Computed values

LuMg3 in Fm-3m by DFT (r2SCAN) -> E_f -0.03 eV per atom
MoN3Y in P2_1/m by hybrid DFT (HSE06) -> calculated band gap 2.27 eV
BaO3Sb in P-1 by DFT (PBEsol) -> calculated density 6.758 g/cm3, average nearest-neighbor distance 2.182 Å, cell parameter a 5.962 Å, lattice constant b 5.966 Å, unit cell dimension c 5.976 Å, mean Sb–neighbor distance (6 nearest neighbors) 2.127 Å
Cd5Se6Zn in P3m1, cell parameters taken from Cd5ZnS6 by B3LYP+SOC -> calculated minimum direct band gap 1.951 eV
ClF6Na in R-3 by DFT (PBEsol) (remark: doubtful) -> cell parameter a 7.661 Å, unit cell dimension c 6.390 Å, mean distance between the sodium site and the 12 closest atoms 2.784 Å
As2CdSn2 in R-3m, shear strain of +4.5% between the [11-20] and [1-100] directions by optB86b-vdW -> density of states within about 0.2 eV of the Fermi energy 0.292 states/eV per atom, strain energy E_s 4.586 meV atom⁻¹, shearing stress 1.315 GPa
HgMn3Te4 in P1, +1.5% strain applied along the [010] axis by DFT (r2SCAN) -> V/N 32.6 Å3/atom
Sr2Ag2Se3 in C2/m by N12 -> V/N 25.2 Å3/atom
EuCuGe3 in I4mm by DFT (PBEsol) -> calculated density 7.670 g/cm3, average nearest-neighbor distance 2.564 Å, cell parameter a 4.397 Å, unit cell dimension c 9.706 Å, mean distance between the europium site and the 18 closest atoms 3.345 Å
Mg4NbPN6 in Cm by DFT (r2SCAN) -> V/N 12.0 Å3/atom
AgLu2Pd in P4/mmm, +0.5% strain applied along the [110] axis by MACE-MPA-0 (machine-learned potential) -> V/N 21.6 Å3/atom
ordered InP0.25As0.25Sb0.5 in R3m by PET-OMat-S+D3(BJ) (machine-learned potential) (remark: without LO-TO splitting) -> highest optical phonon frequency at Γ 289 cm⁻¹
Ca2InPt in P4/mmm by DFT (LDA) -> V/N 22.6 Å3/atom
scheelite-type yttrium orthovanadate, -1% strain applied along the [001] axis by hybrid DFT (HSE06) -> calculated band gap 4.39 eV [measured: unstrained YVO4 (zircon, I41/amd): band gap 3.8 eV (single crystal, optical absorption and reflectance)]
chalcopyrite magnesium germanium phosphide, (100) biaxial strain, ε_∥ = +2%, ε_⊥ = 0 by r²SCAN+D3(BJ)-ATM -> strain energy E_s 8.438 meV atom⁻¹, ⟨σ_∥⟩ (tension positive) 2.975 GPa
PSYZn in R-3m by r²SCAN+D3(BJ) -> cell parameter a 4.009 Å, unit cell dimension c 37.32 Å, calculated density 4.168 g/cm3, average nearest-neighbor distance 2.514 Å
In2Te in R-3m, at 6 GPa by HISS+SOC -> V/N 26.7 Å3/atom
CaIn2O6Sn in R3, pressurized to 3 GPa by r²SCAN+SOC -> V/N 12.8 Å3/atom
Ga3NP2 in C222 by PET-OMAD-S+D3(BJ) (machine-learned potential) -> V/N 16.4 Å3/atom
CaGaRhSr in R3m by DFT (PBEsol) -> V/N 29.6 Å3/atom
zinc aluminate spinel, -0.75% strain applied along the [110] axis by PET-OMAD-S (machine-learned potential) (remark: without LO-TO splitting) -> highest optical phonon frequency at Γ 749 cm⁻¹ [measured: unstrained ZnAl2O4 (Fd-3m): highest zone-centre phonon 758 cm⁻¹ (single crystal, Raman)]
InSr4Zn in P4/mmm by optB88-vdW -> E_f -0.28 eV per atom
scheelite-type lutetium orthovanadate in I4_1/a, (110) biaxial strain, ε_∥ = +1%, ε_⊥ = 0 by DFT (r2SCAN) (remark: without LO-TO splitting) -> highest optical phonon frequency at Γ 833 cm⁻¹ [measured: unstrained LuVO4 (I41/a): highest zone-centre phonon 830 cm⁻¹ (Raman)]
ordered Ge1.5Si1.5C in Pmm2, pressurized to 4.5 GPa by DFT (r2SCAN) -> lowest zone-centre optic mode frequency (negative when imaginary) 91.49 cm⁻¹